First-principles data

Measurements on Li4GeS4 (Pnma) find a band gap of 4.13 eV (orthorhombic). Within DD-r2SCANH with spin-orbit coupling, Li4GeS4 (Pnma) (on the r2SCAN structure) is found to have a calculated least direct gap of 4.59 eV. Measurements on SnTe (Fm-3m) find a band gap of 0.18 eV (NaCl type, 300 K). Within r²SCAN, rock salt SnTe is found to have a calculated least direct gap of 0.13 eV. Within HSE06+D3, FeV2O4 (Fd-3m) (remark: D3 may have made this false) is found to have a calculated least direct gap of 2.01 eV. In the lab, MgWO4 (P2/c) shows a band gap of 4.06 eV (wolframite, monoclinic). wolframite-type MgWO<sub>4</sub> (P2/c, #13) (r2SCAN-optimized structure) was studied in r2SCAN0, where its calculated least direct gap equals 5.99 eV. In experiments on BaCuTeF (P4/nmm), the band gap is 2.3 eV. Within r2SCAN0, BaCuTeF (P4/nmm, #129) is found to have a calculated least direct gap of 2.87 eV. When CsB3O5 (P212121) is measured, the optical gap is 7.42 eV (absorption edge). Within PBE0, CsB<sub>3</sub>O<sub>5</sub> (P2<sub>1</sub>2<sub>1</sub>2<sub>1</sub>, #19) is found to have a calculated least direct gap of 7.85 eV. When Ba5(BO3)3F (Pnma) is measured, the optical gap is 5.42 eV (orthorhombic, Sr5(BO3)3F type, single crystal, 80 K, optical absorption). Ba<sub>5</sub>(BO<sub>3</sub>)<sub>3</sub>F (Pnma, #62) was studied in BLYP, where its calculated least direct gap equals 3.88 eV. When ZnIn2Te4 (I-4) is measured, the smallest direct gap is 1.87 eV (reflectivity). ZnIn2Te4 (I-4) (on the r2SCAN+rVV10 structure) was studied in PBEsol-1/2, where its calculated least direct gap equals 1.76 eV.